DFT results

When RbNaCu2O4 [P21/m] is calculated with r2SCAN+rVV10, the modulus of rigidity (G) is 18 GPa and the Young's modulus (Y) is 47 GPa. We ran r2SCAN+U on Mn$_{2}$CaF$_{10}$ [No. 5] and found that its density ρ is 3.01 g cm⁻³. When Mn$_{7}$Cu$_{4}$O$_{16}$ [No. 20] is calculated with DFT (r2SCAN), the ΔH$_{f}$ is -1.68 eV atom⁻¹. When Ac$_{2}$Ba$_{4}$GeTe$_{5}$ [No. 164] is calculated with r2SCAN+rVV10, the ΔH$_{f}$ is -1.88 eV atom⁻¹. When praseodymium disilicide [No. 141] is calculated with DFT (r2SCAN), the density ρ is 5.16 g cm⁻³, the E$_{compound}$ − E$_{competing}$ phases is 10 meV per atom and the DOS at the Fermi level is 0.44 per eV per atom. As measured, PrSi2 (I41/amd) has a density of 5.46 g/cm³ (tetragonal, 298 K). When BiRbO$_{3}$ [No. 148] is calculated with DFT (r2SCAN), the density ρ is 6.19 g cm⁻³ and the energy of cohesion is 3.57 eV atom⁻¹. We ran hybrid DFT (HSE06) on SnBiAgSe$_{3}$ [No. 156] and found that its calculated smallest direct band-gap energy E$_{g}$,dir is 0.64 eV. We ran DFT (PBE) on neodymium tantalate [No. 63] and found that its V/N is 14.5 A^3/atom. When NdTaO4 (C2/c) is measured, the volume is 13.06 Å³/atom (diffraction). When C15 Ni$_{2}$Gd is calculated with DFT (r2SCAN), the V/N is 15.2 A^3/atom. We ran DFT (PBE) on Ag$_{3}$TlTe$_{2}$ [No. 31] and found that its ΔH$_{f}$ is -0.12 eV atom⁻¹. We ran DFT (r2SCAN) on MgNaI$_{3}$ [No. 12] and found that its ΔH$_{f}$ is -1.29 eV atom⁻¹. We ran DFT (r2SCAN) on Zr2AlGe2 [P4/mbm] and found that its V/N is 18.3 A^3/atom. We ran HSE06+D3 on CdHg$_{4}$O$_{5}$ [No. 5] and found that its calculated band gap is 2.37 eV. We ran PBEsol, quasi-harmonic to first order on Mg4Zr5Ni6 [Amm2] and found that its orientationally averaged linear TEC α at T = 300 K (GGA-PBEsol) is 10.6 ×10⁻⁶ K⁻¹, its linear thermal expansivity α averaged from 300 K to 1000 K using the PBEsol functional is 11.2 ×10⁻⁶ K⁻¹ and its PBEsol Grüneisen parameter γ at 300 K is 1.43. We ran r2SCANh on Zn$_{3}$SiSb$_{2}$Te$_{2}$ [No. 115] and found that its V/N is 27.9 A^3/atom. When RhRb$_{4}$O$_{4}$ [No. 87] is calculated with DFT (r2SCAN), the reaction energy for O$_{2}$ evolution is 4.73 eV per molecule and the first-step weight loss due to O$_{2}$ release is 4.7 %.